Calculated properties

## LaPtGe (P-6m2)
r²SCAN results
cell volume per atom: 23.0 Å³ per atom

## Na2BeF4 (Pnma)
r²SCAN+rVV10 results
theoretical energy band gap: 7.41 eV

## KPtTl (Pnma)
linear response in PBEsol results
electron-phonon coupling constant λ: 0.25

## olivine-type Ca2GeS4
r²SCAN+rVV10 results
formation energy from the elements: -1.61 eV atom⁻¹

## LaOs2Ge2 (I4/mmm)
phonons alone in r²SCAN, at 300 K results
electron mean free path λ at 300 K (r2SCAN): 6.5 nm

## K2Hg2SnSb (P-6m2)
r²SCAN results
remark: the magnetic order is undecided
largest local moment: 0.14 Bohr magnetons
magnetization: 0.03 T
spin polarization ratio at the Fermi energy (absolute value): 56 %
ferromagnetic stabilization energy relative to the lowest competing magnetic order: 0.0 meV per magnetic atom

## NbSF3 (Imm2)
r²SCAN+D4 results
theoretical energy band gap: 2.90 eV

## HfZrO4 (P-4m2)
PBEsol results
mass density: 8.38 g cm⁻³

## Rb2TlI3 (P-3m1)
DD-RSH-CAM with spin-orbit coupling results
theoretical energy band gap: 4.89 eV

## NaAsS2 (C2/c)
r²SCAN results
cell volume per atom: 22.6 Å³ per atom
experimental value: NaAsS2 (P21/c): volume 23.00 Å³/atom (diffraction)

## Cs2TlBiF6 (I4/m)
r²SCAN results
formation energy from the elements: -2.62 eV atom⁻¹

## K5Te3 (I4/m)
r²SCAN+rVV10 results
me*: 0.24 m_e

## TlVO3 (R-3)
r²SCAN+rVV10 results
theoretical energy band gap: 1.38 eV

## LaRh2Ge2 (I4/mmm)
r²SCAN results
mass density: 8.71 g cm⁻³
signed distance to the hull of all other phases (positive above): -48 meV per atom
cohesive energy of the solid: 5.48 eV atom⁻¹
DOS(EF): 0.48 per eV per atom

## LiAu2P (I4_1/amd)
r²SCAN+rVV10 results
remark: without LO-TO splitting
top zone-centre optical mode: 446 cm⁻¹

## BaSeS2 (P-42_1m)
a fit to the RPA's screening (on r²SCAN's bands) results
range-separation parameter: 1.27 Å⁻¹

## Sc2Zr4TiIr3 (P4/mbm)
r²SCAN results
formation energy from the elements: -0.67 eV atom⁻¹

## WRu4B7 (P-6m2)
LDA results
1/α at 30.4 nm (TDDFT): 23.7 nm
1/α at 58.4 nm (TDDFT): 5.2 nm
TD-DFT reflectivity R at λ = 30.4 nm: 0.95 %
TD-DFT reflectivity R at λ = 58.4 nm: 37.7 %

## half-Heusler LiZnSb, temperature: 300, grain: 50
r²SCAN results
r2SCAN Boltzmann-transport lattice thermal conductivity κl along the best-conducting direction at 300 K: 5.60 W/(m·K)
minimum over directions of the lattice thermal conductivity κl at 300 K from r2SCAN Boltzmann transport: 5.60 W/(m·K)
anisotropy factor κ_lat(max)/κ_lat(min) at T = 300 K from the BTE with the r2SCAN meta-GGA: 1.00
isotopically pure average lattice thermal conductivity at 300 K (r2SCAN, BTE): 5.71 W/(m·K)
average phonon linewidth-to-frequency ratio at 300 K from the Boltzmann transport equation with r2SCAN: 1.8 %
MFP below which phonons contribute 50% of κ_lat at 300 K (r²SCAN, BTE): 26.8 nm

## LiSrAs (Pnma)
HSE06 results
formation energy from the elements: -1.14 eV atom⁻¹

## CrB-type CaSi (Cmcm)
r²SCAN+rVV10, for the best-conducting or the mean polarisation results
first plasmon energy Ep (best-conducting or mean polarisation): 13.08 eV

## Ba2ZnSi3 (P3m1)
the learned potential PET-MAD, at its own relaxed structure and not DFT's results
volume after relaxation with a machine learning potential: 26.12 Å³ per atom
ML-potential energy of formation for structures optimised with the same potential: -0.455 eV atom⁻¹
MLIP energy above competing phases (MLIP-relaxed structures): 61 meV per atom

## Fe3Si (Pm-3m), transition: Curie
PBE linear response, mean field results
mean-field Curie temperature from linear-response theory: 1308 K

## PbHgF4 (R-3m)
r²SCAN results
magnetization M: 0.00 μB per atom

## 4H-SnSe2 (P6_3mc)
r²SCAN+rVV10 results
formation energy from the elements: -0.44 eV atom⁻¹
experimental value: SnSe2 (P-3m1): formation enthalpy -125 kJ/mol (298 K)

## LiScCdP2 (P3m1)
HSE06 with spin-orbit coupling results
theoretical energy band gap: 0.97 eV

## Li6AuZn (Fm-3m)
a learned potential, at 300 K with vibrations, on a structure that the potential relaxed and DFT didn't results
MLIP atomic volume at 300 K with phonon contributions: 16.57 Å³ per atom

## HCN (Imm2)
r²SCAN+rVV10 results
theoretical energy band gap: 6.72 eV

## LaThBe2Si2 (P-3m1)
r²SCAN results
magnetization M: 0.00 μB per atom

## Ac2CoGaO6 (Fm-3m)
r²SCAN+U results
mass density: 9.50 g cm⁻³
signed distance to the hull of all other phases (positive above): 5 meV per atom

## TlLuS2 (R-3m)
r²SCAN results
theoretical energy band gap: 1.47 eV

## α-Y2TiO5
r²SCAN results
magnetization M: 0.00 μB per atom